Task: estimate the r2SCAN result for a neutral Ge-on-Pd antisite defect (Ge<sub>Pd</sub>) in CaCoPdGe<sub>2</sub> (space group I-4m2) (25-atom host supercell, chemical potentials taken from the elemental phases) (remark: doubtful).
Answer: energy of formation 1.7 eV

Task: estimate the r2SCAN result for Au substituting for Ru in LaRu2Ga2 (space group I4/mmm) (1 in 10).
Answer: energy of substitution -1.1 eV

Q: What does PBEsol give for U<sub>2</sub>Co<sub>3</sub>Ge (space group P6<sub>3</sub>/mmc)?
A: The lattice constant a is 5.085 Å, the lattice parameter c is 7.515 Å, the density is 14.32 g/cm³, the nearest-neighbor distance averaged over all atoms is 2.483 Å and the avg. distance from U to its 16 NNs is 2.919 Å.
Experiment gives U2Co3Ge (P63/mmc) a = 5.203, c = 7.687 Å (polycrystal, powder X-ray diffraction).

Q: What does MACE-MPA-0 (machine-learned potential) give for the (100) surface of LaPtRhGe2 (space group P4/nmm) (6.4 Å film)?
A: The surface energy σ is 1.1 J/m^2.

Task: estimate the r²SCAN+rVV10 result for a La_Ba× center in triclinic Ba₂LaRuO₆ (space group P1̄) (30-site supercell) (remark: not the ground state).
Answer: total spin moment m<sub>s</sub> of the cell 8 μB and max. atomic spin moment m<sub>s</sub> 1.664 μB

Q: What does MACE-MPA-0 (machine-learned potential) give for the neutral B vacancy (V<sub>B</sub>) in Ba<sub>2</sub>SrPt<sub>7</sub>B<sub>2</sub> (space group C2/m) (36-atom host supercell, chemical potentials taken from the elemental phases)?
A: The energy of formation is 1.0 eV.

Q: What does MACE-MPA-0 (machine-learned potential) give for PtNiCu<sub>3</sub> (space group Imm2)?
A: The G<sub>VRH</sub> is 59.11 GPa, the Hill-averaged Young's modulus is 158.1 GPa, the Hill-averaged Poisson ratio is 0.338, the longitudinal wave speed c<sub>L</sub> in a polycrystal is 4.534 km/s, the transverse acoustic velocity v<sub>T</sub> in polycrystalline form is 2.244 km/s and the Debye temperature from elastic constants is 322.5 K.

Q: What does vdW-DF2 give for the neutral Rh vacancy (V<sub>Rh</sub>) (4-fold site) in CaRh<sub>2</sub>Ge<sub>2</sub> (space group P4/nmm) (simulation box of 30 atoms)?
A: The density of states N(E) averaged over approximately E<sub>F</sub> ± 0.4 eV is 0.492 states/eV per atom.

Q: What does LDA give for Cd5HgS3Se3 (space group Cm) (remark: doubtful: it includes the strain energy of another functional's geometry)?
A: The ΔE<sub>f</sub> is -0.5 eV per atom.

Q: What does SevenNet-l3i5 (machine-learned potential) give for Mg<sub>4</sub>Pt<sub>4</sub>ZnIn<sub>3</sub> (space group P-43m)?
A: The mean atomic volume is 21 Å³ per atom.

Task: estimate the r2SCAN result for a Cd-for-Zn substitution (Cd<sub>Zn</sub>) in Pt<sub>5</sub>PdZn<sub>2</sub> (space group Pbam) (1 out of 8).
Answer: energy of substitution 0.5 eV

Task: estimate the MACE-MPA-0 (machine-learned potential) result for La<sub>2</sub>PtN<sub>2</sub> (space group I4/mmm).
Answer: lowest optical phonon frequency at Γ (imaginary shown as negative) 71.69 cm⁻¹

Task: estimate the SG4 result for a NiAlGe(110) slab (space group F-43m) (film thickness 7.9 Å) (remark: doubtful).
Answer: density of states N(E) averaged over approximately E<sub>F</sub> ± 0.2 eV 0.613 states/eV per atom

Q: What does vdW-DF2 give for an Ag<sub>2</sub>PdSnF<sub>8</sub>(110) slab (space group P-1) (film thickness 11.2 Å) (remark: doubtful: it includes the strain energy of another functional's geometry)?
A: The surface energy σ is 0.2 J/m^2.

Q: What does PBEsol give for a neutral H interstitial (H<sub>i</sub>) in WMo<sub>2</sub>AlN<sub>4</sub> (space group P3m1) (32-atom host supercell, chemical potentials taken from the elemental phases)?
A: The energy of formation is -0.5 eV.

Task: estimate the r²SCAN-L result for MgLa<sub>2</sub>Zn<sub>4</sub>Si<sub>3</sub> (space group P-4m2).
Answer: ΔE<sub>f</sub> -0.4 eV per atom

Q: What does HSE06 give for the (11-20) surface of PdAg (space group P-6m2) (7.0 Å film)?
A: The density of states N(E) averaged over approximately E<sub>F</sub> ± 0.2 eV is 0.366 states/eV per atom.

Q: What does r2SCAN give for TaNbRu2 (space group P4/mmm)?
A: The mean atomic volume is 16 Å³ per atom.

Task: estimate the r2SCAN result for Hf<sub>2</sub>TaNb<sub>3</sub>W<sub>2</sub>Si<sub>4</sub> (space group Pm).
Answer: transverse acoustic velocity v<sub>T</sub> in polycrystalline form 3.183 km/s and Debye temperature from elastic constants 416.6 K

Q: What does HSE06 give for LiNbO3-type TiNiO<sub>3</sub> (remark: not the ground state)?
A: The max. atomic spin moment m<sub>s</sub> is 1.704 μB.
In experiments on TiNiO3 (trigonal, R-3), the ordered moment is 2.2 μB (for Ni, 4.2 K).

Task: estimate the HSE06 result for the (001) surface of Y3Sc2 (space group C2/c) (8.3 Å film).
Answer: density of states N(E) averaged over approximately E<sub>F</sub> ± 0.2 eV 1.426 states/eV per atom

Task: estimate the r2SCAN result for a neutral O interstitial (O<sub>i</sub>) in La<sub>2</sub>AgCu<sub>3</sub>As<sub>4</sub> (space group P-4m2) (30-atom host supercell, chemical potentials taken from the elemental phases).
Answer: energy of formation -2.1 eV

Task: estimate the SCAN result for the neutral Ga vacancy (V<sub>Ga</sub>) (next to 2 As and 2 Sb) in Ga<sub>4</sub>PAs<sub>2</sub>Sb (space group P-4m2) (32-atom host supercell, chemical potentials taken from the elemental phases) (remark: doubtful: it includes the strain energy of another functional's geometry).
Answer: energy of formation 2.2 eV

Task: estimate the PBEsol result for a Ta-for-Ca substitution (Ta<sub>Ca</sub>) (next to 3 Ga, 7 In and 3 Pt) in Ca<sub>2</sub>Pt<sub>2</sub>In<sub>3</sub>Ga (space group Cm) (1 out of 8).
Answer: density of states N(E) averaged over approximately E<sub>F</sub> ± 0.4 eV 0.429 states/eV per atom